Calculations on InGa2Al3P6 in Cm, no. 8 with PET-OMat-S (machine-learned potential) yield a volume of 21.7 Å³/atom.
Calculations on ordered Ba0.5Sr0.5ZrO3 in P4/mmm, no. 123 with PBE yield a volume of 14.8 Å³/atom.
With MACE-MPA-0 (machine-learned potential), we obtain for Ni2Cu3 in Immm, no. 71 a volume of 11.5 Å³/atom.
With r²SCAN, we obtain for GaSnTe2 in P4/mmm, no. 123 a volume of 29.0 Å³/atom.
Calculations on silicon carbide in Cm, no. 8 with MEAM (force field) (remark: doubtful: it relaxed to a cell whose proportions differ from the given one's by over 8%) yield a volume of 8.9 Å³/atom. Measurements on SiC (R3m) find a volume of 10.33 Å³/atom (diffraction).
With SevenNet-0 (machine-learned potential), we obtain for pseudobrookite-type magnesium dititanate a volume of 11.7 Å³/atom. As measured, it has a volume of 11.37 Å³/atom (diffraction).
Calculations on Zr2CN in R-3m, no. 166 with PBEsol yield a volume of 12.3 Å³/atom.
Calculations on ReWMo2O12 in I4mm with PBEsol yield a volume of 13.7 Å³/atom.
Calculations on Cu3Sn in P6_3/mmc, no. 194 with PBEsol yield a volume of 13.8 Å³/atom. In the lab, Cu3Sn (Cmcm) shows a volume of 14.29 Å³/atom (293 K, diffraction).
With PBE, we obtain for ordered Ge0.25Si0.75 in R-3, no. 148 a volume of 19.0 Å³/atom.
Calculations on TaSiC2 in P6_3mc, no. 186 with MACE-MPA-0 (machine-learned potential) yield a volume of 12.5 Å³/atom.
Calculations on Cd3F2Cl4 in I4/mmm, no. 139 with PET-MAD-S 1.6 (machine-learned potential) yield a volume of 27.3 Å³/atom.
With PBEsol, we obtain for HfZr5 in P6/mmm, no. 191 a volume of 22.0 Å³/atom.
With PET-OMat-S+D3(BJ) (machine-learned potential), we obtain for K4PbI6 in Pbam, no. 55 a volume of 40.5 Å³/atom.
Calculations on ordered Cd0.25Zn0.75O in Pm, no. 6 with r²SCAN yield a volume of 12.9 Å³/atom.
Calculations on InGaAl2N4 in Pm with PBE yield a volume of 12.2 Å³/atom.
Calculations on D019 MoCo3 in P6_3/mmc, no. 194 with PET-OMat-S (machine-learned potential) yield a volume of 11.4 Å³/atom. Experiment gives it a volume of 11.69 Å³/atom (diffraction).
Calculations on GaB5As6 in Cm, no. 8 with PET-OMat-S (machine-learned potential) yield a volume of 15.4 Å³/atom.
Calculations on Sn2GeSi21 in Cmm2, no. 35 with PET-MAD-S 1.6 (machine-learned potential) yield a volume of 22.5 Å³/atom.
Calculations on LaCuAl3 in I4mm, no. 107 with PET-MAD-S 1.6 (machine-learned potential) yield a volume of 19.5 Å³/atom.
Calculations on Hf2Zr2C3N in R-3m, no. 166 with PET-OMat-S (machine-learned potential) yield a volume of 12.6 Å³/atom.
Calculations on CaBi2 in Cmcm with AM05 yield a volume of 30.5 Å³/atom. Experimentally, CaBi2 (Cmcm) has a volume of 30.82 Å³/atom (diffraction).
Calculations on PbGeP2 in P3m1, no. 156 with PBE+D3(BJ) yield a volume of 26.8 Å³/atom.
With PBE+D3(BJ), we obtain for coloradoite (mercuric telluride) a volume of 35.3 Å³/atom. When it is measured, the volume is 33.70 Å³/atom (diffraction).
With PBEsol, we obtain for thallium arsenic selenide in R3m, no. 160 a volume of 27.8 Å³/atom. As measured, it has a volume of 28.50 Å³/atom (diffraction).
With PET-OMat-S (machine-learned potential), we obtain for NiCuAl in F-43m, no. 216 a volume of 14.3 Å³/atom.
With LDA, we obtain for HgB2CSi in Pmn2_1, no. 31 a volume of 13.1 Å³/atom.
Calculations on ordered Zr0.5Ti0.5CoSb in P-4m2, no. 115 with PET-OMat-S (machine-learned potential) yield a volume of 18.0 Å³/atom.
With PBEsol, we obtain for PdSeS in P2_1/c, no. 14 a volume of 20.2 Å³/atom.
With r²SCAN, we obtain for sperrylite (platinum diarsenide) a volume of 18.1 Å³/atom. Experiment gives PtAs2 (Pa-3) a volume of 17.70 Å³/atom (diffraction).
With PBEsol, we obtain for aluminum antimonide (remark: doubtful) a volume of 29.3 Å³/atom. In experiments on AlSb (F-43m), the volume is 28.86 Å³/atom (diffraction).
Calculations on L12 Ag3Mg with PBE yield a volume of 18.0 Å³/atom. In the lab, it shows a volume of 17.34 Å³/atom (diffraction).